{"formula": "Ba2ZnO2I2", "sg": "C2/m, #12", "case": "with the lattice vectors of Sr2ZnO2I2", "xc": "HSE", "theoretical minimum direct band gap [eV]": 4.887}
{"formula": "PtNiGeSi", "sg": "Pmm2, #25", "case": "at 2.5 gigapascals", "xc": "r²SCAN", "DOS within ~0.2 eV of E_F [states/eV per atom]": 0.220, "⟨v_F⟩ [10⁵ m/s]": 6.595}
{"formula": "TlSbF6", "sg": "C2/m, #12", "xc": "GGA-PBEsol", "lowest zone-centre optic mode frequency (negative when imaginary) [cm⁻¹]": 21.64, "ε_∞ (isotropic average)": 2.274, "directionally averaged long-wavelength refractive index": 1.508}
{"formula": "CaZn2PBr3", "sg": "Pm, #6", "xc": "GW (G0W0 from HSE06)", "theoretical bandgap [eV]": 3.64}
{"formula": "rutile-type SiO2", "experiment": "highest zone-centre phonon = 967 cm⁻¹ (rutile (stishovite), Raman scattering)", "xc": "GGA-PBEsol", "remark": "without LO-TO splitting", "highest optical phonon frequency at Γ [cm⁻¹]": 926}
{"formula": "RbK3Na2Sb2", "sg": "P3m1", "xc": "MACE-MPA-0 (machine-learned potential)", "bulk modulus B_0 [GPa]": 13}
{"formula": "AgAsO3", "sg": "R-3, #148", "xc": "r²SCAN", "lowest zone-centre optic mode frequency (negative when imaginary) [cm⁻¹]": 79.58, "κ_l,avg (300 K) [W m-1 K-1]": 3.587, "κ_lat ⊥ c at 300 K [W m-1 K-1]": 4.761, "c-axis phonon thermal conductivity κ_ph at T = 300 K [W m-1 K-1]": 1.240, "orientation-averaged phonon thermal conductivity at 300 K for isotopically pure material [W m-1 K-1]": 3.595}
{"formula": "InGaPSb", "sg": "R3m, #160", "xc": "mBEEF", "average volume per atom [Å3/atom]": 27.4}